Computed values

Crystal; Space group; Case; Method; Remark; Result; lab value
Fe₈Co; I4/mmm; (101)-oriented surface; r2SCAN; -; vacuum work function 3.99 eV; -
Nb₃TeBr₃Cl₄; P3m1; (011̄1)-oriented surface; r²SCAN+rVV10; may be polar; surface energy γ 0.41 J/m2; -
TaReSi; Ima2; (101)-oriented surface; r2SCAN; -; surface energy γ 2.26 J/m2; -
MgIn₂Te₂Se₂; C2; -; HSE06+D3; -; "calculated minimum direct band gap 1.94 eV; calculated electronic band gap Eg with SOC included 1.78 eV; ρ 5.23 g/cm3; energy above the convex hull of competing phases 54 meV/atom"; -
GaAlN₂; P3m1; -; HSE06, on the structure from r²SCAN; -; HSE06 electronic dielectric constant 4.61; Al0.5Ga0.5N (alloy, P63mc): electronic permittivity 4.4 (film, in the basal plane, infrared ellipsometry)
Cd₃Bi₄As₂; P1̄; -; r²SCAN+rVV10; -; "ρ 8.68 g/cm3; energy above the convex hull of competing phases 158 meV/atom; cohesive energy 2.18 eV atom⁻¹; DOS(EF) 0.27 per eV per atom"; -
GaAlO₃; R32; -; r²SCAN+rVV10; -; "rigidity modulus 131 GPa; Young's modulus 335 GPa"; -
SmZn12; I4/mmm; (101) surface; r2SCAN; -; surface energy γ 1.07 J/m2; -
As4S3; R-3m; -; r²SCAN+D4; -; volume 21.8 Å³ per atom; As4S3 (Pnma): volume 26.08 Å³/atom (diffraction)
ThFe₄Co; P6̄m2; (213̄2)-oriented surface; r2SCAN; -; surface energy γ 2.09 J/m2; -
Rb₂HgSnTe₄; I4̄2m; -; HSE06; -; net magnetization 0.00 μB/atom; -
Pb₁₅IrTe₂₄; P1; -; r²SCAN+rVV10; -; net magnetization 0.00 μB/atom; -
Hg₂CdZnS₄; I4̄2m; -; HSEsol; -; net magnetization 0.00 μB/atom; -
Hf₂TaC₃; Pnma; -; revTPSS; -; E_f -0.97 eV atom⁻¹; -
FeSi-type cobalt monogermanide; -; -; r2SCAN; -; calculated E_gap 0.00 eV; band gap 0 eV (metallic, no gap)
cesium triborate; P2₁2₁2₁; -; r2SCAN; -; volume 14.1 Å³ per atom; volume 13.35 Å³/atom (diffraction)
NaInTe2; Ibam; -; r2SCAN; -; volume 32.2 Å³ per atom; NaInTe2 (I4/mcm): volume 31.53 Å³/atom (diffraction)
Ag₁₃Ga₅; Pm; -; r2SCAN; -; B0 99 GPa; -
Th3P4-type La₃Se₄; -; -; r²SCAN+rVV10, at 300 K with vibrations; -; r2SCAN volume at 300 K including vibrational effects 26.92 Å³ per atom; volume 26.45 Å³/atom (diffraction)
Ta7Mo; Cmmm; (041) surface; RPBE; on (041), with the saddle 0.09 eV below the gas; RPBE energy barrier for dissociative chemisorption of H₂O(g) 0.00 eV; -
Zr8TaV15O56; R3; -; r2SCAN; -; "ρ 3.00 g/cm3; energy above the convex hull of competing phases 12 meV/atom; cohesive energy 6.44 eV atom⁻¹"; -
Lu₂Te₄O₁₁; C2/c; -; r2SCAN; -; volume 14.1 Å³ per atom; volume 13.98 Å³/atom (293 K, diffraction)
V₂WCr; Fm3̄m; -; r2SCAN; -; E_f 0.02 eV atom⁻¹; -
Zr6FeBi2; P-62m; -; LDA; -; B0 121 GPa; -